Calculations on a (11-20)-oriented surface of L11 CuNi (7.4 Å film) with LDA yield a density of states within about 0.2 eV of the Fermi energy of 1.192 states/eV per atom.

Calculations on CdMgSe$_{4}$Zn$_{2}$ (Cm) with PBEsol yield an a-axis lattice constant of 15.15 Å, a lattice parameter b of 4.103 Å, a lattice parameter c of 7.146 Å, a density of 4.914 g/cm³, a mean nearest-neighbor separation of 2.481 Å and a lattice parameter β (conventional cell) of 117.4 deg.

Calculations on Si substituting for In in defect stannite ZnIn2Se4 (I-42m) (10% Si) with PBE yield a calculated maximum gap around the Fermi energy of 0.814 eV and a calculated energy separation between the highest filled and lowest empty states of 0.000 eV. In experiments on ZnIn2Se4 (I-42m), the band gap is 2.0 eV (film, 295 K, optical absorption).

Calculations on the (010) surface of Cs2KRbS6 (Cm) (7.6 Å film) with LDA (remark: doubtful: it includes the strain energy of another functional's geometry) yield a specific surface energy of 0.30 J/m².